{"formula": "CoRuAl2", "sg": "P4/mmm", "case": "1 + 1 superlattice", "xc": "PBEsol", "bulk modulus [GPa]": 203}
{"formula": "NiTiGe half-Heusler", "xc": "PBEsol", "bulk modulus [GPa]": 160}
{"formula": "Li2PdIn", "sg": "F-43m", "xc": "PBEsol", "bulk modulus [GPa]": 68}
{"formula": "trigonal lead tin sulfide (Pb₂SnS₃)", "sg": "P-3m1", "xc": "PET-OMAD-S (machine-learned potential)", "bulk modulus [GPa]": 53}
{"formula": "NbMoCN", "sg": "P3m1", "xc": "PBEsol", "bulk modulus [GPa]": 340}
{"formula": "rock-salt MgS", "sg": "Fm-3m", "xc": "PBEsol", "bulk modulus [GPa]": 78, "expt.": "bulk modulus = 78.9 GPa"}
{"formula": "calcite CaCO3", "sg": "R-3c", "xc": "PBEsol", "bulk modulus [GPa]": 81, "expt.": "bulk modulus = 76.8 GPa (calcite, isotropic polycrystalline average)"}
{"formula": "tetragonal Ti₂CuAl intermetallic", "sg": "P4/mmm", "xc": "EAM (force field)", "bulk modulus [GPa]": 87}
{"formula": "cubic Mo₃Ti intermetallic", "sg": "Pm-3n", "xc": "PBEsol", "bulk modulus [GPa]": 231}
{"formula": "RbF", "sg": "Fm-3m", "case": "on the lattice of CsF", "xc": "PBEsol", "bulk modulus [GPa]": 10, "expt.": "unstrained RbF (Fm-3m): bulk modulus = 28 GPa (adiabatic)"}
{"formula": "LaAgSb2", "sg": "P4/nmm", "xc": "PET-OMAD-S (machine-learned potential)", "bulk modulus [GPa]": 66, "expt.": "bulk modulus = 74 GPa (powder, synchrotron XRD in a diamond anvil cell)"}
{"formula": "rock-salt lead telluride", "xc": "r2SCAN", "bulk modulus [GPa]": 44, "expt.": "bulk modulus = 45.6 GPa (rock salt, 0 K, ultrasonic wave velocity in single crystal)"}